We ran hybrid DFT (HSE06) on a Va_Cl× center (site 2 of 3) in tin dichloride (space group C2/m) (simulation box of 27 atoms) and found that its calculated largest spacing between adjacent energy levels near the Fermi level is 1.272 eV, its calculated energy separation between the highest filled and lowest empty states is 1.056 eV, its net spin magnetic moment per cell is 1 Bohr magnetons and its maximum local spin moment is 0.261 Bohr magnetons. Measurements on undoped SnCl2 (Pnma) find a band gap of 3.9 eV (300 K, diffuse reflectance).
We ran MS2 on niobium-site vanadium (next to 2 Au and 12 Nb) in Au₂Nb₃ (space group I4/mmm) (1 out of 15) and found that its density of states within about 0.4 eV of the Fermi energy is 0.663 states/eV per atom.
We ran DFT (r2SCAN) on a (101̄0)-oriented surface of NV₂Zn (space group P6₃/mmc) (12.4 Å thick film) and found that its surface energy per unit area is 2.61 J/m².
When a Ge_C center (next to 6 Zr) in C₂Hf₃N₄Zr₃ (space group P3m1) (1 out of 6) is calculated with DFT (PBEsol), the substitutional energy is 3.52 eV.
We ran DFT (PBEsol) on the (100) surface of V2Pd (space group P4/nmm) (5.9 Å film) and found that its magnetization M is 0.40 Bohr magnetons per atom.
We ran DFT (PBEsol) on a Co_Ga center in zinc gallium oxide spinel (1 out of 8) and found that its calculated largest spacing between adjacent energy levels near the Fermi level is 1.288 eV and its calculated energy separation between the highest filled and lowest empty states is 1.288 eV.
When a Hf_Mo center (site 2 of 2) in Mo₂O₉Zn₃ (space group P2₁/m) (1 out of 4) is calculated with DFT (r2SCAN), the average distance from the dopant site to its 4 nearest neighbors is 1.943 angstrom and the relative change in volume per atom is 0.308 %.
When Ag₂AuIn (space group Imm2) is calculated with DFT (r2SCAN), the crystal density is 11.91 g/cm3, the mean nearest-neighbour (NN) spacing is 2.897 angstrom, the mean Ag–neighbor distance (12 nearest neighbors) is 2.966 angstrom and the mean Au–neighbor distance (12 nearest neighbors) is 2.967 angstrom.